Simulation summary

Task: estimate the TM result for KLaF4 (potassium lanthanum fluoride) (P4/mmm, no. 123).
Answer: ΔEf -3.82 eV atom⁻¹

Task: estimate the MS-PBEl result for In2AlN2As (P3m1, no. 156) (remark: doubtful: it includes the strain energy of another functional's geometry).
Answer: ΔEf -0.06 eV atom⁻¹

Q: What does DFT (r2SCAN) give for Rb2LiLuF6 (Fm-3m)?
A: The ΔEf is -3.61 eV atom⁻¹.

Task: estimate the DFT (r2SCAN) result for eta-AuSn4 (Ccce).
Answer: ΔEf 0.03 eV atom⁻¹
In the lab, AuSn4 (Aea2) shows a formation enthalpy of -39.5 kJ/mol, or -0.08188 eV/atom (solution calorimetry).

Task: estimate the hybrid DFT (HSE06) result for Ba2NiSeO6 (Fm-3m, no. 225) (remark: not the ground state).
Answer: ΔEf -1.75 eV atom⁻¹

Q: What does hybrid DFT (HSE06) give for ordered MgTe0.25S0.75 (Cm, no. 8)?
A: The ΔEf is -1.40 eV atom⁻¹.

Task: estimate the BLYP result for intermetallic In2PbBi2 (C2/m, no. 12) (remark: doubtful: it includes the strain energy of another functional's geometry).
Answer: ΔEf 0.16 eV atom⁻¹

Q: What does DFT (LDA) give for MgZnPbSnSe4 (P2/m, no. 10) (remark: doubtful: it includes the strain energy of another functional's geometry)?
A: The ΔEf is -0.57 eV atom⁻¹.

Q: What does MACE-MPA-0 (machine-learned potential) give for intermetallic RhPt (Pm-3m, no. 221)?
A: The ΔEf is 0.18 eV atom⁻¹.

Q: What does DFT-PBEsol give for ZrVSi2O7 (C2, no. 5)?
A: The ΔEf is -2.77 eV atom⁻¹.

Task: estimate the DFT (r2SCAN) result for intermetallic SrLaGa4 (I-4m2, no. 119).
Answer: ΔEf -0.66 eV atom⁻¹

Q: What does SevenNet-l3i5 (machine-learned potential) give for HgInBr (mercury indium bromide) (F-43m, no. 216)?
A: The ΔEf is -0.34 eV atom⁻¹.

Q: What does hybrid DFT (HSE06) give for CaLa2Ir (R-3m)?
A: The ΔEf is -0.50 eV atom⁻¹.

Q: What does r2SCAN+rVV10 give for Sn2Pt2S6TeSe (Cm, no. 8)?
A: The ΔEf is -0.52 eV atom⁻¹.

Task: estimate the rMS-RPBEl result for Hf3Te5Se (R3, no. 146) (remark: doubtful: it includes the strain energy of another functional's geometry).
Answer: ΔEf -0.89 eV atom⁻¹

Q: What does OFR2 give for ordered Sc0.5In0.5N (Pmmn, no. 59)?
A: The ΔEf is -1.05 eV atom⁻¹.

Task: estimate the PET-OMat-S (machine-learned potential) result for Sc4Al3N7 (scandium aluminum nitride) (R3m, no. 160).
Answer: ΔEf -1.60 eV atom⁻¹

Q: What does DFT-PBEsol give for RbTaO3 (Cmmm)?
A: The ΔEf is -2.67 eV atom⁻¹.

Task: estimate the hybrid DFT (HSE06) result for LiHSe (Ama2, no. 40).
Answer: ΔEf -0.73 eV atom⁻¹

Task: estimate the vdW-DF2 result for Ta2WSi6 (C222) (remark: doubtful: it includes the strain energy of another functional's geometry).
Answer: ΔEf 0.04 eV atom⁻¹

Task: estimate the AM05 result for Cd3Hg2S4Te (R3m, no. 160).
Answer: ΔEf -0.42 eV atom⁻¹

Q: What does PET-OMAD-S (machine-learned potential) give for ordered Sn0.2Ge0.1Si0.7 (Imm2, no. 44)?
A: The ΔEf is 0.09 eV atom⁻¹.

Task: estimate the DFT (LDA) result for Ba2LaS3 (barium lanthanum sulfide) (P-3m1, no. 164).
Answer: ΔEf -2.25 eV atom⁻¹

Task: estimate the optPBE-vdW result for Ba3Ti2S6 (I4/mmm).
Answer: ΔEf -1.97 eV atom⁻¹